CdZnSi2Sb4 (I-4, tetragonal) | AM05 | mean atomic volume: 29 A^3/atom
In4GaNAs4 (I-4) | r2SCANh | computed band-gap energy: 0.5 eV
gamma′-tetracobalt nitride, +0.8% biaxial strain in the (001) plane | r2SCAN+rVV10 | mean atomic volume: 10 A^3/atom
CaY3 intermetallic (P-6m2, hexagonal) | OFR2 | computed band-gap energy: 0.0 eV
SnGeSi4 (I-4m2, tetragonal), +2.4% shear strain between [110] and [001] | GLLB-SC | computed band-gap energy: 0.5 eV
PtSe2 (Fd-3m) | DFT-r2SCAN | K_0: 49 GPa
SnSe2 (R-3m) | HSE06+D3(BJ) (remark: doubtful) | computed band-gap energy: 0.8 eV; vs observed: SnSe2 (P-3m1): band gap 1.0 eV
RuPt2Ag (P4/mmm) | DFT (LDA) | DOS within ~0.2 eV of E_F: 1.051 states/eV per atom | average band velocity magnitude at E_F: 3.525 10⁵ m/s
cesium silver chloride (Cs2AgCl7) (I4/mmm, tetragonal), +1.6% uniaxial strain along [001] | DFT (LDA) | computed band-gap energy: 0.6 eV
tungsten pentafluoride (C2/c, monoclinic), +2.4% biaxial strain in the (001) plane | r2SCAN+rVV10 | lowest Γ-point phonon frequency excluding acoustic modes (imaginary reported as negative): 64.30 cm⁻¹
Cd2HgSTe2 (Cm) | Stillinger-Weber (force field) | mean atomic volume: 31 A^3/atom
Cs2K3NaH4Cl2 (C2, monoclinic) | r2SCAN+D4 | ε_s: 5
Cs2Na2Mg4SbAs3 (I4mm, tetragonal), -3.6% biaxial strain in the (001) plane, other dimensions held | DFT-r2SCAN | lowest Γ-point phonon frequency excluding acoustic modes (imaginary reported as negative): 55.24 cm⁻¹ | relative permittivity ε_r (electronic contribution, averaged over directions): 6.318 | long-wavelength index of refraction (isotropic average): 2.514
Si4C3Ge (Pmm2), +2% biaxial strain in the (001) plane | r2SCAN+SOC | DOS within ~0.2 eV of E_F: 0.089 states/eV per atom | average in-plane stress (tensile positive): 5.192 GPa
indium gallium arsenide (InGa4As5) (R3m, rhombohedral) | DFT-PBEsol | lowest Γ-point phonon frequency excluding acoustic modes (imaginary reported as negative): 36.69 cm⁻¹
HgZn7S6Se2 (P3m1) | DFT-PBEsol | mean atomic volume: 21 A^3/atom
magnesium beryllium lead phosphide (MgBePb2P4) (I-4, tetragonal) | DFT-PBEsol (remark: doubtful: the gap is so narrow that the bands may be inverted) | average electron effective mass: 0.21 m_0
B3N2P (I-4m2, tetragonal) | GAM | ε_s: 10
Au2AgNiIn2 (C2) | DFT-r2SCAN | mean atomic volume: 18 A^3/atom
BaSrPtGa intermetallic (R3m, rhombohedral) | SCAN | DOS within ~0.2 eV of E_F: 0.911 states/eV per atom | average band velocity magnitude at E_F: 3.351 10⁵ m/s
LaAuO3 (P21/m) | DFT-r2SCAN | mean atomic volume: 16 A^3/atom; vs observed: LaAuO3 (Pbcm): volume 15.02 Å³/atom (diffraction)
MgZnIn intermetallic (F-43m, cubic), on the lattice of MgAuIn | DFT-HSE06 | computed band-gap energy: 0.0 eV
SnClI (Pnma, orthorhombic) | evGW0@PBEsol | computed band-gap energy: 3.5 eV
cesium silver arsenide (Cs2AgAs) (Cmcm, orthorhombic), +4.5% biaxial strain in the (001) plane | r2SCAN+D4 | lowest Γ-point phonon frequency excluding acoustic modes (imaginary reported as negative): 33.98 cm⁻¹ | relative permittivity ε_r (electronic contribution, averaged over directions): 6.215 | long-wavelength index of refraction (isotropic average): 2.493